Formula; Symmetry; System; Theory; Remark; Computed bandgap [eV]; experimental value
monoclinic ScAg2AsS4; P2/m, no. 10; -; PBE0; -; 1.46; -
hexagonal LaSb (lanthanum monoantimonide); P63/mmc, no. 194; -; HSE12; -; 0.21; LaSb (NaCl type, Fm-3m): band gap = 0 eV (a metal, no gap)
tetragonal SmPt2Zn2; P4/mmm, no. 123; +1.6% biaxial strain in (110), no Poisson relaxation; r2SCAN; -; 0.00; -
hexagonal ZrS2 (zirconium(IV) sulfide); P63mc, no. 186; -; HSE12s; -; 1.77; ZrS2 (1T, P-3m1): band gap = 1.7 eV
tetragonal URuGa5; P4/mmm, no. 123; strained +1.2% in shear between [110] and [001]; HSE06; not the ground state; 0.00; -
rhombohedral BaAl2ZrO6; R-3, no. 148; -; revTPSS; -; 4.37; -
orthorhombic KCa2BiO5; Immm, no. 71; -; mBJ; -; 2.76; -
monoclinic BaVAs2O8; C2/m, no. 12; -; HSE06; -; 2.79; -
monoclinic PS3F; Pc, no. 7; +3.6% (100) biaxial strain; PBEsol+D3; -; 2.18; -
hexagonal Ba3As2Bi; P-62m, no. 189; -; HSE06; -; 0.61; -
trigonal Ba3CaSn2O8; P-3m1, no. 164; -; r2SCAN0; -; 5.68; -
Ba3FeSb2O6; P-3m1; -; HSE03; -; 0.00; -
rhombohedral Pt3NiTe8; R-3m, no. 166; with the lattice vectors of Pt3NiSe8; HSEsol; -; 0.00; -
monoclinic K2Cd2STeSe; Cm, no. 8; +1.5% biaxial strain in (001), no Poisson relaxation; HSE06; -; 2.17; -
cubic RhNiZnGa; F-43m, no. 216; +2.4% (110) biaxial strain; HSE06; -; 0.00; -
orthorhombic V6MnCo; Cmmm, no. 65; at a pressure of 10 GPa; r2SCAN; -; 0.00; -
monoclinic Cd2Hg3S2Te3; Cm, no. 8; -; PBEsol; -; 0.00; -
rhombohedral KBiCl6; R-3m, no. 166; -; GW (G0W0 from HSE06); -; 3.43; -
Al2GaTe3; C2/m; -; revM06; -; 3.35; -
Cd2AlNS2; Cmc21; on the lattice of Zn2AlNS2; GW (G0W0 from r2SCAN); -; 3.34; -
cubic Ba2WTiO6; Fm-3m, no. 225; with the lattice vectors of Sr2WTiO6; HISS; -; 0.00; -
monoclinic Nb4Mo8IrRh3; Cm, no. 8; +1.5% (001) biaxial strain; r2SCAN; -; 0.00; -
Mg3La4Ge; P4/mmm; -; HSE12s; -; 0.00; -
Nb2VMo; P4/mmm; -; PBEsol; -; 0.00; -